DFT results

Q: What does LDA give for orthorhombic Ga₂Se₃ (Imm2)?
A: The average volume per atom is 23 Å3/atom.
As measured, Ga2Se3 (Cc) has a volume of 24.56 Å³/atom (diffraction).

Q: What does PBEsol give for MgAu₂SnTe₄ (I-4) (remark: doubtful: two programs disagree under PBEsol)?
A: The average volume per atom is 32 Å3/atom.

Task: estimate the HSE06 result for Cu2HgGeTe2SSe (Cm) (+2.4% uniaxial strain along [001]).
Answer: average volume per atom 26 Å3/atom

Q: What does r2SCAN give for ScZr₂ZnN (P4/mmm)?
A: The average volume per atom is 17 Å3/atom.